rhombohedral Sc3In3ZrSe8 in R-3m was studied in HSEsol, where its computed smallest direct gap equals 0.442 eV.

Within r2SCAN+D3(BJ), trigonal CdZn3Te4 in P3m1 is found to have a computed smallest direct gap of 1.476 eV.

Within HISS+SOC, tetragonal CsK2AsO4 in I-42m (at 2.5 GPa) is found to have a computed smallest direct gap of 6.491 eV.

Within r2SCAN+D4, epsilon-InSe in P-6m2 is found to have a computed smallest direct gap of 0.838 eV. Measurements on it find a band gap of 1.31 eV (4 K, near-band-edge photoluminescence peak).

2H-tungsten disulphide (-0.75% biaxial strain in the (0001) plane) was studied in vdW-DF, where its computed smallest direct gap equals 1.744 eV. As measured, WS2 (P63/mmc) has a smallest direct gap of 1.97 eV (roughly, as the A exciton's energy, at an unstated temperature, by spectroscopic ellipsometry, on exfoliated multilayer flakes).

Within PBEsol, CaZr2TeO8 in Cmmm is found to have a computed smallest direct gap of 2.453 eV.

Within HSE06, HfSSe in Pnma is found to have a computed smallest direct gap of 1.642 eV.

rhombohedral TlAsTe2 in R3m was studied in HSE12s, where its computed smallest direct gap equals 0.674 eV.